Simulation summary

Q: What does SevenNet-l3i5 (machine-learned potential) give for MoPtAl2 (P4/mmm) (remark: without LO-TO splitting)?
A: The highest zone-center phonon is 288 cm⁻¹.

Q: What does HSE06+BSE give for ordered Mg0.5Zn0.5CN2 (R-3m) ((2,2) superlattice)?
A: The binding energy of the lowest direct exciton is 0.738 eV and the refractive index at 589 nm with excitons is 2.027.

Q: What does HSE06+BSE give for Al2WO6 (P-31m) (pressure: 5 GPa)?
A: The binding energy of the lowest direct exciton is 1.001 eV, the energy of the lowest bright exciton is 3.534 eV and the refractive index at 589 nm with excitons is 2.318.

Q: What does PET-OMat-S (machine-learned potential) give for Zr3FeZn2 (P4/mmm)?
A: The volume is 18 Å³ per atom.

Q: What does PET-MAD-S 1.6 (machine-learned potential) give for Nb2Al (I4/mcm)?
A: The volume is 17 Å³ per atom.

Task: estimate the DFT-PBEsol result for YTiN (P4/nmm).
Answer: lowest optical phonon at the zone centre (negative if imaginary) 144.2 cm⁻¹

Task: estimate the DFT-HSE06 result for SrCaSi (P42/mmc).
Answer: computed band gap 0.6 eV

Q: What does DFT-PBEsol give for half-Heusler TaIrSn?
A: The bulk modulus is 200 GPa.

Q: What does PET-MAD-S 1.6 (machine-learned potential) give for Au6ZnCu2 (P-1)?
A: The volume is 16 Å³ per atom.

Task: estimate the DFT-PBEsol result for Ba2Pt2Zn (Immm).
Answer: bulk modulus 61 GPa

Task: estimate the DFT-PBEsol result for HfMoTi2N4 (Pmm2) (remark: without LO-TO splitting).
Answer: highest zone-center phonon 694 cm⁻¹

Q: What does DFT-r2SCAN give for Sc3Pt2Sn3 (P-62m)?
A: The density of states within about 0.2 eV of the Fermi level is 0.441 states/eV per atom.

Task: estimate the GW (G₀W₀@PBEsol) result for Al5PAsSb3 (Imm2) (at 1 GPa).
Answer: computed band gap 1.5 eV

Task: estimate the DFT-r2SCAN result for rock salt NaBr.
Answer: volume 26 Å³ per atom
As measured, NaBr (Fm-3m) has a volume of 26.65 Å³/atom (305 K, diffraction).

Q: What does DFT-HSE06 give for MgAlGaO4 (Imma)?
A: The computed band gap is 5.8 eV.

Q: What does MACE-MPA-0 (machine-learned potential) give for SnPtO4 (Cmmm)?
A: The bulk modulus is 174 GPa.